Q: What does r²SCAN+rVV10 give for ZrSr2N2 (space group #164)?
A: The volume per atom is 19 Å3/atom.

Q: What does r²SCAN+rVV10 give for CdMgTe2 (space group #122)?
A: The mass per unit volume is 4.79 g/cm3, the ΔE vs. competing phases is 3 meV per atom and the cohesive energy (E_coh) is 2.81 eV atom⁻¹.

Task: estimate the DD-r²SCANH with spin-orbit coupling result for NbSbO4 (space group #60).
Answer: calculated E_gap 4.1 eV
In the lab, NbSbO4 (Pna21) shows a band gap of 3.1 eV (powder, diffuse reflectance).

Q: What does DFT (r2SCAN) give for Cu6TaO8 (space group I422)?
A: The mass per unit volume is 6.02 g/cm3, the ΔE vs. competing phases is 124 meV per atom, the cohesive energy (E_coh) is 4.77 eV atom⁻¹ and the DOS(E_F) is 0.31 per eV per atom.

Q: What does an estimate of Ce³⁺'s light (r²SCAN+U ΔSCF and a learned potential's force constants, scaled to measurement) give for Sc6Ba5O14 (space group #36)?
A: The est. Ce(III) 5d-to-4f transition energy in emission is 2.62 eV.

Q: What does DFT (r2SCAN) give for Ga2ZnSc (space group #123)?
A: The calculated E_gap is 0.0 eV.

Task: estimate the r²SCANh result for Na3As-type sodium antimonide.
Answer: calculated direct band gap 1.34 eV, bandgap calculated with spin–orbit coupling (SOC) 1.16 eV, mass per unit volume 2.72 g/cm3 and ΔE vs. competing phases -100 meV per atom
In experiments on Na3Sb (P63/mmc), the band gap is 1.1 eV (hexagonal, n-type photocathode) and the density is 2.67 g/cm³ (hexagonal, calculated density).

Q: What does hybrid DFT (HSE06) give for Mo8ScLa15O48 (space group #8)?
A: The magnetic moment per atom is 0.0 Bohr magnetons per atom.

Q: What does DFT (r2SCAN) give for AgGeAsS (space group R3m)?
A: The volume per atom is 23 Å3/atom.

Task: estimate the DD-r²SCANH with spin-orbit coupling result for BeGeAs2 (space group I-42d).
Answer: calculated E_gap 1.2 eV

Task: estimate the DFT (r2SCAN) result for Co2NbGa (space group Fm-3m).
Answer: maximum magnetic moment on an individual atom 1.18 μB, volume magnetization μ_0M 0.45 T, magnitude of the spin polarization at the Fermi level 100 % and ferromagnetic stabilization energy relative to the lowest competing magnetic order 121 meV per magnetic atom
Experimentally, it has a saturation moment per atom of 0.347 μB (L2_1).

Q: What does G0W0@r²SCAN, with the vacuum from r²SCAN give for the (11-20) surface of Sr6CaHf(BO3)6 (space group R-3) (remark: about 1.2 eV more on a face of like energy)?
A: The electron affinity from one-shot GW is -1.51 eV and the ionisation potential of the most stable crystal face from one-shot GW is 6.17 eV.